DFT results

Calculations on PtHfCa₂O₆ (C2/m) with PET-OMat-S (machine-learned potential) yield an isotropic shear modulus μ (Hill approximation) of 66.32 GPa, a VRH Young's modulus of 171.8 GPa, a ν_VRH of 0.296, a speed of sound (longitudinal, polycrystalline) of 5.542 km s⁻¹, a shear sound speed (polycrystalline) of 2.986 km s⁻¹ and a θD from the mean sound velocity of 430.2 K. With PET-OMAD-S (machine-learned potential), we obtain for SiC (P-6m2) an average volume per atom of 9 Å³/atom. In experiments on SiC (R3m), the volume is 10.33 Å³/atom (diffraction). Calculations on Ta₂NbTi₂C₅ (R3m) (biaxially strained by -1.5% in the (0001) plane) with GGA-PBE yield an average volume per atom of 11 Å³/atom. With GGA-PBE, we obtain for In₃P₂Sb (I4̄m2) (remark: without LO-TO splitting) a highest-frequency Γ mode without LO–TO splitting of 289 cm^-1. As measured, In3P2Sb (alloy, F-43m) has a highest zone-centre phonon of 295 cm⁻¹ (film, room-temperature Raman scattering). With HSE, we obtain for CrCuO₂ (C2/m) a largest atomic spin magnetic moment of 2.901 Bohr magnetons. In the lab, CrCuO2 (R-3m) shows an ordered moment of 2.8 μB (for Cr, give or take 0.2, the largest moment of an elliptical helix, at 5 K, by neutron diffraction, on a single crystal). Calculations on BaCaZr2O6 (P4/mmm) (on the lattice of BaSrZr2O6) with HSE06@PBE yield a computed Eg of 5.1 eV. Calculations on a sheet of Sn2SSe3 with r²SCAN (remark: doubtful) yield an electron affinity of 5.2 eV. Calculations on InB5P6 (Amm2) with PBE+D3(BJ) yield an E_form of 0.3 eV per atom. With HSE06@PBE, we obtain for chalcopyrite ZnSiAs₂ a computed Eg of 1.8 eV. As measured, it has a band gap of 1.7 eV (chalcopyrite, 298 K). Calculations on C15 Zn₂Zr (P = 7.5 GPa) with GGA-PBE yield a density of states within about 0.2 eV of the Fermi energy of 1.222 states/eV per atom. With GGA-PBEsol, we obtain for CoMnNa₂As₂ (P4̄m2) (remark: doubtful) a magnetic moment of 0.2 μB per atom. With PET-OMAD-S+D3(BJ) (machine-learned potential), we obtain for GaInSe₂ (P3̄m1) (ε_biax = +2.4% in the (0001) plane, all other strains zero) (remark: without LO-TO splitting) a highest-frequency Γ mode without LO–TO splitting of 257 cm^-1. With GGA-PBE, we obtain for Ga₂Pt₂Y (I4/mmm) (biaxially strained by -4.5% in the (110) plane) a density of states within about 0.2 eV of the Fermi energy of 0.493 states/eV per atom and a mean in-plane normal stress in the tension-positive convention of -2.961 GPa. Calculations on Na2Se (P63/mmc) (on the lattice of Na2S) with PBE+D4 yield an isotropic shear modulus μ (Hill approximation) of 17.21 GPa, a VRH Young's modulus of 45.59 GPa, a C11 of 82.44 GPa, a C12 of 58.40 GPa and a C13 of 23.03 GPa. With PET-OMat-S (machine-learned potential), we obtain for L10 CuAu (P4/mmm) an average volume per atom of 15 Å³/atom. Measurements on it find a volume of 14.39 Å³/atom (diffraction). With MACE-MPA-0 (machine-learned potential), we obtain for Mn₂LaNaO₆ (P4/mmm) (+1.6% [110] uniaxial strain) (remark: not the ground state) an average volume per atom of 12 Å³/atom.